First-principles data

Crystal & Space group & Case & Method & Remark & Result & observed \\
\hline
Au$_{2}$SiO$_{3}$ & P4$_{1}$ & - & HSE06 & - & calculated E$_{gap}$ 2.9 eV & - \\
IrAsSe & R$\bar{3}$ & (0001) slab & r2SCAN+rVV10 & may be polar & γ$_{surf}$ 1.9 J/m² & - \\
RbSbOF$_{4}$ & P4/m & - & r2SCAN+rVV10 & - & formation energy -2.6 eV atom⁻¹ & - \\
LiNiAl$_{2}$ & P6$_{3}$/mmc & (21$\bar{3}$0) slab, no spin & r2SCAN & - & γ$_{surf}$ 1.2 J/m² & - \\
KScZrTaN$_{4}$ & R3m & - & r2SCAN & - & net magnetization 0.0 μB per atom & - \\
TiV$_{5}$C$_{3}$ & C2/m & (010) slab & r2SCAN+rVV10 & - & workfunction 3.5 eV & - \\
Ta$_{9}$Zn$_{2}$ & P$\bar{1}$ & - & r2SCAN & - & bulk modulus 182 GPa & - \\
Be$_{6}$BCl$_{3}$F$_{12}$ & R$\bar{3}$m & - & r2SCAN & - & net magnetization 0.0 μB per atom & - \\
Sr$_{10}$V$_{6}$O$_{25}$ & P$\bar{6}$ & - & r2SCAN & - & volumetric mass density 4.02 g/cm^3; E$_{hull}$ (compound itself excluded from the hull) 13 meV per atom; cohesive energy 5.96 eV atom⁻¹ & - \\
Zn$_{5}$Al$_{18}$O$_{32}$ & Cmm2 & - & HSE06 & - & average volume per atom 9 Å³/atom & - \\
Bi2TeS2 & P321 & - & rev-vdW-DF2 & - & interlayer slip barrier per unit area 0.48 meV/Å^2; sliding barrier ΔE$_{slide}$ (larger value if there are two inequivalent gaps) 0.76 meV/Å^2 & - \\
Sr3Lu2Si3O12 & Ia-3d & - & r2SCAN & - & bulk modulus 130 GPa & - \\
(H$_{3}$O)NO$_{3}$ & R3 & - & r2SCAN+rVV10 & - & net magnetization 0.0 μB per atom & - \\
tetragonal Ag2CuTaTe4 & P-42m & (110) slab & r2SCAN & - & γ$_{surf}$ 0.4 J/m² & - \\
ThOS & P2$_{1}$3 & (201) slab & r2SCAN+rVV10 & - & γ$_{surf}$ 1.2 J/m² & - \\
Cr2B & Fddd & no spin & r2SCAN & - & average volume per atom 9 Å³/atom & Cr2B (I4/mcm): volume = 9.67 Å³/atom (diffraction) \\
Hf2Ru4SnGe & P4/mmm & (111) surface & r2SCAN & - & workfunction 3.8 eV & - \\
Ir$_{2}$Ge$_{5}$ & C2/c & (10$\bar{1}$) slab & r2SCAN & - & workfunction 4.6 eV & - \\
RbNbS$_{2}$ & P6$_{3}$/mmc & (0001) slab & r2SCAN & - & valence band maximum below the vacuum level 2.1 eV & - \\
CdBe$_{3}$Se$_{4}$ & Pna2$_{1}$ & - & r2SCAN+rVV10 & - & calculated min. direct gap 3.21 eV & - \\
Y$_{6}$Si$_{3}$N$_{10}$ & R$\bar{3}$c & - & HSE06 & - & calculated min. direct gap 2.88 eV; calculated band gap including spin-orbit coupling 2.70 eV & - \\
CuPt$_{2}$O$_{3}$ & P2/m & (11$\bar{2}$) slab & PET-MAD & - & ΔE$_{ads}$ of undissociated H$_{2}$O (relaxed and computed with an ML potential) -1.21 eV & - \\
AlSeBr$_{7}$ & Pc & - & r2SCAN+rVV10 & - & volumetric mass density 3.66 g/cm^3; E$_{hull}$ (compound itself excluded from the hull) -19 meV per atom; cohesive energy 2.51 eV atom⁻¹ & - \\
Ga5Al(BO3)6 & P-3 & (10-14) surface & r2SCAN & - & γ$_{surf}$ 0.9 J/m² & - \\